{"compound": "rhombohedral La2MnFeO6", "space_group": "R-3", "method": "PBEsol+DMFT", "computed energy gap [eV]": 1.7}
{"compound": "Ca2CdWO6", "space_group": "I4/m", "system": "at 6 GPa", "method": "HSE06", "computed energy gap [eV]": 4.3}
{"compound": "TiNbMoPt", "space_group": "F-43m", "system": "on the lattice of TiNbMoCo", "method": "SCAN", "computed energy gap [eV]": 0.0}
{"compound": "tetragonal Hg4ZnS5", "space_group": "I-4m2", "system": "on the lattice of Cd4ZnS5", "method": "PBEsol", "computed energy gap [eV]": 0.0}
{"compound": "NbAuZn2", "space_group": "Cmmm", "method": "r2SCAN", "computed energy gap [eV]": 0.0}
{"compound": "tetragonal nickel monogermanide", "space_group": "I41/amd", "method": "HSE06", "computed energy gap [eV]": 0.0}
{"compound": "orthorhombic Y5SbAs4", "space_group": "Immm", "system": "on the lattice of Sc5SbAs4", "method": "HSE06", "computed energy gap [eV]": 0.0}
{"compound": "cubic TaNbMoNi", "space_group": "F-43m", "system": "on the lattice of TaNbMoRh", "method": "PBEsol+SOC", "computed energy gap [eV]": 0.0}
{"compound": "TaMo3Ru4Au4", "space_group": "Imm2", "method": "PBEsol", "computed energy gap [eV]": 0.0}
{"compound": "trigonal GaSiSb", "space_group": "P-3m1", "system": "on the lattice of GaGeSb", "method": "r2SCAN", "computed energy gap [eV]": 0.0}
{"compound": "ScIrGa2", "space_group": "Cmcm", "system": "at 1.5 GPa", "method": "HISS", "computed energy gap [eV]": 0.0}
{"compound": "cubic MnGa", "space_group": "Pm-3m", "method": "GW (G0W0 from PBEsol)", "computed energy gap [eV]": 0.0}
{"compound": "rhombohedral B2AsSb", "space_group": "R3m", "system": "-3% uniaxial strain along [1-100]", "method": "GW (G0W0 from HSE06)", "computed energy gap [eV]": 0.9}
{"compound": "wolframite-type InVO4", "space_group": "P2/c", "method": "r2SCAN+rVV10", "computed energy gap [eV]": 2.1}
{"compound": "BaSrMg2SeS3", "space_group": "Pmm2", "method": "r2SCAN+D3(BJ)", "computed energy gap [eV]": 2.5}
{"compound": "B1 barium monosulfide", "method": "B1WC", "computed energy gap [eV]": 3.1, "lab value": "band gap = 3.78 eV (rock salt, indirect)"}
{"compound": "tetragonal Ba2Sr2P2O", "space_group": "I4/mmm", "system": "+1% biaxial strain in the (001) plane", "method": "RS-DDH", "computed energy gap [eV]": 1.4}
{"compound": "trigonal YScAlN3", "space_group": "P3m1", "system": "+1.6% uniaxial strain along [1-100], other dimensions held", "method": "r2SCAN", "computed energy gap [eV]": 0.7}
{"compound": "hexagonal PdIn", "space_group": "P63/mmc", "method": "MS2", "computed energy gap [eV]": 0.0, "lab value": "PdIn (B2, Pm-3m): band gap = 0 eV (a metal, no gap)"}
{"compound": "hexagonal platinum disulphide", "space_group": "P63mc", "system": "-0.8% biaxial strain in the (0001) plane", "method": "HSE06+D3(BJ)", "computed energy gap [eV]": 1.6, "lab value": "unstrained PtS2 (P-3m1): band gap = 0.95 eV"}
{"compound": "monoclinic discandium trisulfide", "space_group": "C2/m", "system": "-2.25% uniaxial strain along [010], other dimensions held", "method": "HSE06", "computed energy gap [eV]": 2.0, "lab value": "unstrained Sc2S3 (Fddd): band gap = 2.53 eV (powder, diffuse reflection spectroscopy)"}
{"compound": "Pb5S3Se2", "space_group": "R-3m", "method": "TASK", "computed energy gap [eV]": 1.3}
{"compound": "Pt2RhZn", "space_group": "Pmm2", "method": "HSE06", "computed energy gap [eV]": 0.0}
{"compound": "monoclinic BiTe2", "space_group": "C2/m", "method": "HISS+SOC", "computed energy gap [eV]": 0.2}